Calculated properties

- ordered AlP0.25As0.5Sb0.25 [P-42m], substitutional Se on the P site, site fraction 1/4: PET-OMAD-S (machine-learned potential) substitutional energy -0.28 eV
- CsRbPtI6 [F-43m]: SevenNet-0+D3(BJ) (machine-learned potential) enthalpy of formation -1.13 eV/atom
- Cu3Sb, (100) film, about 9 Å thick: PBE computed energy gap 0.00 eV
- ordered In0.5Ga0.5S [P-3m1], substitutional Zn on the Ga site, 12.5% Zn-doped, under +0.75% (0001) epitaxial strain: PBE+D3(BJ) (remark: doubtful: the moment doesn't fit the electron count, so bands are partly filled on this k-mesh) total spin moment ms of the cell 0.557 μ_B, maximum local spin moment 0.043 μ_B
- Cu5Ni(010) surface [C2/m], 3.8-Å-thick slab: PBEsol ⟨dNN⟩ 2.432 Å, film thickness (nucleus to nucleus) 2.407 Å, minimum atomic pair distance r_min 2.407 Å
- Sb2SeTe2 [R-3m]: HSE06 computed energy gap 0.43 eV [lab value: Sb2SeTe2 (alloy, R-3m): band gap 0.38 eV (4.2 K, infrared transmission)]
- ordered Ge0.75Si0.25(11-20) surface [P3m1], 6.0 Å film with H-terminated surfaces: PBE nucleus-to-nucleus film thickness excluding hydrogen atoms 3.979 Å, closest contact distance among atoms other than hydrogen 2.413 Å
- rhombohedral BiI3 [R-3], sheet, 2 layers: HSE06@PBE computed smallest direct gap 3.156 eV [lab value: bulk BiI3 (R-3): smallest direct gap 1.96 eV (single crystal, spectroscopic ellipsometry)]
- Li3Ga2AlO6 [C2/m]: HSE06@PBE computed energy gap 6.60 eV
- rutile GeO2 [P42/mnm], (100) surface, 8.9 Å film: PBE (remark: doubtful: it includes the strain energy of another functional's geometry) surface formation energy 0.87 J m⁻²
- GaB2As3 [Cmc21]: HSEsol computed energy gap 1.46 eV
- rocksalt silicon carbide(001) surface [Fm-3m], 12.2-Å-thick slab: PW91 (remark: doubtful: it includes the strain energy of another functional's geometry) surface formation energy 1.25 J m⁻² [lab value: SiC (hexagonal, P63mc): mean surface energy 3 J/m²]
- SnTiBa2O6 [P4/mmm]: MACE-MPA-0 (machine-learned potential) volume per atom 13.8 Å3/atom
- MoW2Nb2(100) surface [C2/m], 13.2-Å-thick slab: PBE surface formation energy 3.32 J m⁻²
- Sc2Te3 (scandium(III) telluride) [R-3m], sheet, 1-layer slab: PBE+D3(BJ) cleavage energy Ecl 0.44 J m⁻²
- Bi2Sb2S3Se3 [Cm], As substituting for Se (site 1 of 3), 1 in 9: PBE+D3(BJ) substitutional energy 1.32 eV
- InS (indium monosulfide) [P-6m2], sheet, 1-layer slab: PBE+D3(BJ) E_vac − E_VBM 6.42 eV
- CoFe, (110) film, about 10 Å thick, with Pt for the outermost Fe: r2SCAN vacuum work function 5.22 eV
- MgZnSe2 [P3m1], (11-20) surface, 6.2 Å film: HSE06+D4 E_vac − E_VBM 6.59 eV
- 2H-SnS2 [P-3m1], sheet, 3 layers: r2SCAN electron affinity χ 5.36 eV [lab value: SnS2 (P-3m1): electron affinity 4.16 eV (single crystal, 300 K, slight surface contamination, possible band bending, XPS and IPES)]
- SnMgSb2 [R3m]: PBEsol volume per atom 34.3 Å3/atom
- ordered TaAs0.5P0.5 [Pc]: PBE ΔE_mix vs. I41md TaAs and I41md TaP 20.30 meV atom⁻¹
- 4H hexagonal elemental silver(0001) surface, 7.2-Å-thick slab: PBE surface formation energy 0.72 J m⁻² [lab value: Ag (Fm-3m): mean surface energy 1.14 J/m² (crystal-vapour)]
- LaMnSi2 [Cmcm], (001) surface, 4.0 Å film: PBEsol vacuum work function 3.58 eV